Computed values

| formula | space group | case | method | B_0 [GPa] | measured |
|---|---|---|---|---|---|
| GdScS3 | Pnma | - | PBE | 73 | - |
| CuAl2-type Ta2Ni | - | - | r2SCAN | 232 | - |
| triclinic SiC2F5 | P-1 | - | r²SCAN+rVV10 | 31 | - |
| Eu2NiBeSi2 | P-6m2 | - | r2SCAN | 73 | - |
| cubic Cs2BiIO6 | Fm-3m | - | r²SCAN+rVV10 | 112 | - |
| orthorhombic Li4ZnN2 | Immm | treated as non-magnetic | r2SCAN | 50 | - |
| cubic TiTaRu2 | Fm-3m | - | PBE | 235 | - |
| CaCrO4 | I41/amd | - | r2SCAN | 80 | bulk modulus = 103.7 GPa (powder, energy-dispersive X-ray diffraction in a diamond anvil cell) |
| orthorhombic Sr2CdBi2 | Cmc21 | - | r²SCAN+rVV10 | 31 | - |
| Heusler GdAu2Cd | - | - | r2SCAN | 95 | - |
| tetragonal Zr3Bi | I-4 | - | PBE | 95 | - |
| rhombohedral KGdO2 | R-3m | - | r²SCAN+rVV10 | 88 | - |
| monoclinic Cs2Mg3Sn3O10 | C2/m | - | r2SCAN | 63 | - |
| LiRh2Ir | Imm2 | - | PBE | 200 | - |
| tetragonal La3Ta2N6 | I4/mmm | - | PBE | 161 | - |
| rhombohedral LiCu3BrCl3 | R3m | - | r²SCAN+rVV10 | 47 | - |